Calculated properties

| formula | space group | system | functional | remark | result | measured |
|---|---|---|---|---|---|---|
| xenotime YPO4 | I41/amd | - | HSE | - | computed lowest direct bandgap 8.08 eV | band gap 8.1 eV |
| Rb2Sn2O3 (rubidium tin oxide) | R-3m, #166 | - | r2SCAN+rVV10 | - | ρ_calc 4.78 g/cc; E_compound − E_competing phases -53 meV per atom; cohesive energy 4.07 eV/atom | - |
| W2BeB3 | Pmm2 | - | GGA-PBEsol | - | volume 8.9 Å^3/atom | - |
| In2Te3S2 | Cmc21 | - | r2SCAN+rVV10 | - | volume 31.1 Å^3/atom | - |
| La2NICl2 | Ima2, #46 | - | r²SCAN | - | net magnetic moment μ 0.00 μB/atom | - |
| NaBePdBr5 (sodium beryllium palladium bromide) | Pm, #6 | - | HSE | - | computed band gap 2.11 eV | - |
| LaNiSb2 (lanthanum nickel antimonide) | P4/nmm, #129 | - | r²SCAN | - | heat of formation -0.85 eV/atom | - |
| AgTmGe2S4 | Cm, #8 | - | r2SCAN+rVV10 | - | ρ_calc 5.53 g/cc; E_compound − E_competing phases 58 meV per atom | - |
| LBO | I-42d, #122 | pH: 7 | a Pourbaix diagram (r2SCAN+rVV10, with tabulated energies of ions and oxides) | - | Gibbs free energy relative to the stable Pourbaix phases at 1.23 V and pH 7 0.21 eV/atom; mole fraction of constituent elements other than O and H leached or evolved as gas at 1.23 V, pH 7 100 %; V(O-containing solid products)/V(parent) at pH 7, E = 1.23 V 0.0 | - |
| rock-salt neodymium monosulfide | - | - | PBEsol, quasi-harmonic to first order | - | average linear thermal expansion coefficient from 300 to 1000 K calculated with PBEsol 10.9 ppm/K; direction-averaged linear CTE at 300 K from PBEsol 10.2 ppm/K; mode-averaged Grüneisen parameter at 300 K calculated with the PBEsol functional 1.72; α_V B_T (300 K, PBEsol) 2.91 MPa/K | linear thermal expansion coefficient 15.4 10⁻⁶/K (300 K) |
| AgNO3 | R3c | - | r2SCAN+D4 | - | volume 12.3 Å^3/atom | AgNO3 (Pbca): volume 12.97 Å³/atom (diffraction) |
| Hg2InNbF6 (mercury indium niobium fluoride) | R-3m, #166 | - | r2SCAN+rVV10 | - | net magnetic moment μ 0.00 μB/atom | - |
| zircon-type holmium vanadate | - | - | HSE | 4f levels left out | computed band gap 4.48 eV | band gap 3.79 eV (optical absorption) |
| Chevrel phase LiMo6Se8 | R-3, #148 | - | r²SCAN | - | ρ_calc 6.43 g/cc; E_compound − E_competing phases 19 meV per atom; cohesive energy 4.40 eV/atom; DOS at the Fermi level 0.59 per eV per atom | - |
| intermetallic RaPdHg | P6_3/mmc, #194 | - | GGA-PBE | - | volume 31.5 Å^3/atom | - |
| YSbSe | I4/mmm, #139 | - | GGA-PBEsol | - | volume 24.6 Å^3/atom | - |
| CoNi2Ga2Ge (cobalt nickel gallium germanide) | Cmmm, #65 | - | r²SCAN | - | net magnetic moment μ 0.00 μB/atom | - |
| BaSb2Te | P4/mmm, #123 | wavelength: 633, thickness: 10 | PBEsol, from the optical spectrum | - | Drude plasma energy ħω_p 6.64 eV | - |
| Rb2Zn3Te4 | C222 | - | r2SCAN+rVV10 | - | computed band gap 1.76 eV | - |
| AgFe2GaTe4 (silver iron gallium telluride) | I-42m, #121 | - | r2SCAN+rVV10, averaged at 300 K | - | mean hole effective mass m_h* 0.88 m₀ | - |
| KFeSe2 (potassium iron selenide) | C2/c, #15 | - | r2SCAN+rVV10 | - | DOS effective mass of electrons m_de 4.33 m₀; electron effective mass in the lightest direction 2.25 m₀; heaviest principal electron mass 9.23 m₀; energy of the next band above the CBM at the same k-point, relative to the CBM 0.13 eV; m*_DOS,h 1.93 m₀; lowest hole effective mass in any crystal direction 0.65 m₀ | - |
| SrPtP2 (strontium platinum phosphide) | Cmcm, #63 | - | r²SCAN | - | net magnetic moment μ 0.00 μB/atom | - |
| intermetallic Li5GaSn2 | I-42d, #122 | - | r²SCAN | - | net magnetic moment μ 0.00 μB/atom | - |
| CdSbBr2 | P-3m1, #164 | - | HSE | - | computed band gap 1.14 eV | - |